[DFT-r2SCAN] BaSrCaMg (space group Pmm2), 3/3 SL: heat of formation = -0.01 eV/atom
[DFT-PBEsol] Ba3SSe2 (space group P-3m1): heat of formation = -2.07 eV/atom
[DFT (LDA)] Mg2TaPd3 (space group P4/mmm) (remark: doubtful: it includes the strain energy of another functional's geometry): heat of formation = -0.57 eV/atom
[DFT (LDA)] Nb4C3 (space group R-3m): heat of formation = -0.63 eV/atom
[BLYP] MoAl5 (space group P6_322): heat of formation = -0.24 eV/atom
[DFT-r2SCAN] TaPt2Ni (space group I4/mmm): heat of formation = -0.69 eV/atom
[rVV10] Mo2FeCoIr4 (space group Pmmm), 2/2 SL (remark: doubtful: it includes the strain energy of another functional's geometry): heat of formation = -0.14 eV/atom
[DFT-r2SCAN] Pt3Mg2In (space group P4/mmm): heat of formation = -0.76 eV/atom
[DFT-HSE06] FePtCo2Mn4Pd4 (space group P1), 2/2 SL (remark: not the ground state; doubtful: it includes the strain energy of another functional's geometry): heat of formation = -0.31 eV/atom
[MACE-MPA-0 (machine-learned potential)] CrRh3Zn2 (space group P4/mmm): heat of formation = -0.28 eV/atom
[r2SCAN+rVV10] MnSeS (space group P-3m1), 4 + 4 superlattice: heat of formation = -0.76 eV/atom
[r2SCAN+rVV10] HfTiPd2Ni2Al2 (space group P-4m2), 1/1 SL (remark: doubtful: it includes the strain energy of another functional's geometry): heat of formation = -0.69 eV/atom
[DFT-r2SCAN] Zn2VSe2S2 (space group C2), 1 + 1 superlattice: heat of formation = -0.77 eV/atom
[revTPSS] Zn2Cd2S2SeTe (space group P-4), 2 + 2 superlattice (remark: doubtful: it includes the strain energy of another functional's geometry): heat of formation = -0.53 eV/atom
[PET-OMat-S (machine-learned potential)] MgCoPtSi2 (space group C2/m), 1 + 1 superlattice: heat of formation = -0.48 eV/atom
[DFT-PBEsol] ZrTiNi2Pd2 (space group Cmmm), 1/1 SL: heat of formation = -0.47 eV/atom
[RPA@r2SCAN] ordered GeAs0.5P0.5 (space group Amm2), 1/1 SL: heat of formation = 0.12 eV/atom
[SevenNet-0+D3(BJ) (machine-learned potential)] Ga2AlInSe2S2 (space group P3m1), 2 + 2 superlattice: heat of formation = -0.65 eV/atom
[DFT (LDA)] AgIn3Sb2Se2 (space group P-4m2) (remark: doubtful: it includes the strain energy of another functional's geometry): heat of formation = -0.17 eV/atom
[DFT-r2SCAN] LaI3 (space group P6_3/m): heat of formation = -1.94 eV/atom; vs expt.: LaI3 (Cmcm): formation enthalpy = -668.9 kJ/mol (298 K)
[PET-MAD-S 1.6 (machine-learned potential)] HfBiSb (space group P4/nmm), 1/1 SL: heat of formation = -0.20 eV/atom
[DFT-PBEsol] Cr4Ga (space group I4/m): heat of formation = -0.02 eV/atom
[PET-OMAD-S (machine-learned potential)] ordered Ta2.5Nb2.5Ru (space group P2/m), 1/1 SL: heat of formation = -0.15 eV/atom
[rVV10] TaNbS (space group P4mm), 1 + 1 superlattice: heat of formation = -0.66 eV/atom
[DFT-PBEsol] D019 WIr3 (space group P6_3/mmc): heat of formation = -0.36 eV/atom
[DFT-PBEsol] A15 Mo3Si: heat of formation = -0.37 eV/atom; vs expt.: formation enthalpy = -116.4 kJ/mol, or -0.3016 eV/atom (298 K, Knudsen effusion)
[DFT-PBEsol] Pt2Co3Cu3 (space group R-3m), 1/1 SL: heat of formation = 0.02 eV/atom
[RPA@r2SCAN] Ti4CO2N (space group P4/mmm), 1/1 SL: heat of formation = -1.98 eV/atom
[DFT-r2SCAN] RhSnPb (space group Pba2), 2 + 2 superlattice: heat of formation = -0.25 eV/atom
[DFT-r2SCAN] HfTiV4Mo2N4 (space group Pmm2), 1 + 1 superlattice: heat of formation = -0.90 eV/atom
[RPA@r2SCAN] rock-salt YN: heat of formation = -1.93 eV/atom; vs expt.: formation enthalpy = -301 kJ/mol (298 K)
[LAK] MoAs (space group I4_1md): heat of formation = -0.17 eV/atom